## FrCuS [Cmcm]
r²SCAN results
conduction-band effective mass: 0.37 m_0

## Ca₄Po₃Te [#221], biaxial ε_∥ = +1.2%, (001) plane
r²SCAN results
remark: without LO-TO splitting
highest optical phonon frequency at Γ: 162 cm⁻¹

## ordered Sc₀.₄In₀.₄Al₀.₂N [#166]
MACE-MPA-0 (machine-learned potential) results
remark: without LO-TO splitting
highest optical phonon frequency at Γ: 642 cm⁻¹

## TiO [P-62m]
r²SCAN results
electronic density of states near the Fermi level (within about 0.4 eV): 0.192 states/eV per atom

## SrCa2O3 [P-3m1], at 4 GPa
r²SCAN results
unit cell dimension a: 3.443 Å
lattice parameter c: 8.461 Å
crystal density: 4.125 g/cm^3
mean nearest-neighbour (NN) spacing: 2.421 Å
minimum first-shell distance around O: 2.404 Å
d_max from O to its first coordination shell: 2.506 Å

## Ag2InSn3 [Fmm2]
HSE06 results
mean atomic volume: 23.5 A^3/atom

## Na₂CdSe₂ [#156]
HSE06 results
calculated smallest valence-to-conduction band gap at the same k-point: 1.486 eV

## In₅N₄As [#44]
HSE06 results
electronic density of states near the Fermi level (within about 0.2 eV): 0.063 states/eV per atom

## ordered BeSn₀.₅Ge₀.₅P₂ [#82]
LAK results
conduction-band effective mass: 0.37 m_0

## Ga2S3 [Cmc21]
vdW-DF3-opt1 results
E_f: -0.72 eV/atom
measured: Ga2S3 (Cc): formation enthalpy = -516 kJ/mol (298 K, thermochemical tables)

## LiVOsGe [#216]
SCAN results
calculated bandgap: 0.37 eV

## cubic Na₃SbS₄
r²SCAN results
mean atomic volume: 23.0 A^3/atom
measured: Na3SbS4 (P-421c): volume = 23.39 Å³/atom (diffraction)

## 3R-MoSe₂, [112̄0] axis strained uniaxially by +0.75%
PET-OMAD-S+D3(BJ) (machine-learned potential) results
E_strain: 0.486 meV per atom
σ_uniaxial (tensile > 0): 1.183 GPa

## ZrNbN₂ [#123]
LDA results
mean atomic volume: 11.1 A^3/atom

## Hf₄PdZn [#65]
r²SCAN results
E_f: -0.36 eV/atom

## ScZrZn [P4/nmm]
r²SCAN results
calculated bandgap: 0.00 eV